Computed values

At the DFT (PBEsol) level, 4H-silicon carbide (+1.5% (0001) biaxial strain) shows a calculated band gap of 2.07 eV. In experiments on unstrained SiC (4H, P63mc), the band gap is 3.26 eV (below 5 K).
According to DFT (PBE), diamond cubic silicon (space group Fd-3m, cubic) has a calculated band gap of 0.58 eV. In the lab, Si (Fd-3m) shows a band gap of 1.1 eV (diamond cubic).
At the PBE+D3(BJ) level, kochkarite (PbBi<sub>4</sub>Te<sub>7</sub>) (+1.5% (0001) biaxial strain) shows an energy relative to the unstrained cell of 2.825 meV/atom and a mean in-plane stress, positive in tension of 0.911 GPa.
According to DFT (PBEsol), ZnIn2GeO6 (space group I4/m) has an energy of formation of -1.42 eV/atom.